We ran r2SCAN on O$_2$Re (No. 87) and found that its net magnetic moment is 0.00 μB per atom.

We ran r2SCAN on Li$_3$Ru (No. 63) and found that its density is 3.07 g/cm³, its cohesive energy is 2.17 eV/atom and its states at Fermi level is 0.599 per eV per atom.

When Zn2AuGaTe4 (I-42m) is calculated with r2SCAN+rVV10, the density is 6.55 g/cm³, the energy above competing phases is 32 meV/atom and the cohesive energy is 2.90 eV/atom.

We ran r2SCAN+U on ZnMoO4 (I-4) and found that its formation energy is -1.85 eV per atom. In the lab, ZnMoO4 (P-1) shows a formation enthalpy of -1139.7 kJ/mol.

When AcLaMo$_2$N$_6$ (No. 26) is calculated with r2SCAN+D4, the density is 8.01 g/cm³.

When Be2PN3 (Cmc21) is calculated with r2SCAN, the density is 3.23 g/cm³, the energy above competing phases is -164 meV/atom and the cohesive energy is 5.39 eV/atom.

We ran r2SCAN+rVV10 on As$_3$Os$_3$Si$_4$ (No. 229) and found that its density is 9.74 g/cm³, its energy above competing phases is 137 meV/atom and its cohesive energy is 5.66 eV/atom.

We ran r2SCAN on Na2MnIrO6 (R3) and found that its density is 5.49 g/cm³ and its cohesive energy is 4.48 eV/atom.

We ran an optimally tuned hybrid (PBE-based, with a spin-orbit correction) on BaMo$_2$O$_{11}$Se$_2$ (No. 36) and found that its theoretical excess of the least direct gap over the band gap, by the optimally tuned hybrid is 0.04 eV.

When Cs2KOsO6 (Fmm2) is calculated with r2SCAN (remark: the magnetic order is undecided), the largest atomic moment is 0.80 μB, the magnetisation is 0.06 T and the lead of parallel spins over the best other order is 0.0 meV per magnetic atom.

When Cs$_4$Pd$_3$Pt$_2$ (No. 194) is calculated with r2SCAN, the largest atomic moment is 0.34 μB, the magnetisation is 0.07 T, the size of the spin polarisation at Fermi level is 94 % and the lead of parallel spins over the best other order is 1 meV per magnetic atom.

We ran r2SCAN+U on F$_6$Hg$_2$Mn (No. 87) and found that its formation energy is -1.92 eV per atom.

We ran r2SCAN on Y2Fe3Rh (R-3m) and found that its theoretical band gap is 0.00 eV.

We ran LDA on Mn5Si3C (P63/mcm) and found that its formation energy is -0.34 eV per atom.

When Bi$_2$Te$_3$ (No. 12) is calculated with r2SCAN+rVV10 (remark: the crystal is unstable), the energy to give off solid Te is 0.20 eV per Te atom.

When CaIMnN (No. 164) is calculated with r2SCAN+rVV10, the density is 4.75 g/cm³, the energy above competing phases is 208 meV/atom and the cohesive energy is 3.97 eV/atom.

When quartz-type GaO$_4$P is calculated with evGW0 from r2SCAN, the least direct gap by evGW0 is 8.85 eV. In the lab, it shows a band gap of 7.1 eV.

When tetragonal FLaO is calculated with HSE06, the theoretical band gap is 6.08 eV.

We ran r2SCAN+D4 on Ag$_2$Se (No. 63) and found that its density is 7.89 g/cm³ and its energy above competing phases is 29 meV/atom. Experimentally, Ag2Se (orthorhombic, P212121) has a density of 8.2 g/cm³.

We ran r2SCANh on As$_2$CrO$_7$ (No. 1) and found that its theoretical band gap is 1.39 eV.

When BrCoO$_4$Re (No. 160) is calculated with r2SCAN (remark: the magnetic order is undecided), the net magnetic moment is 0.00 μB per atom.

We ran PBE on MoO$_5$Sr$_2$ (No. 63) (non-spin-polarized) and found that its density is 4.33 g/cm³ and its cohesive energy is 5.66 eV/atom.

When GaCrSe2 (R-3m) is calculated with r2SCAN+rVV10, the density is 5.77 g/cm³, the energy above competing phases is 147 meV/atom, the cohesive energy is 3.61 eV/atom and the states at Fermi level is 0.37 per eV per atom.

We ran r2SCAN on CaIn$_2$Te$_4$ (No. 97) and found that its net magnetic moment is 0.00 μB per atom.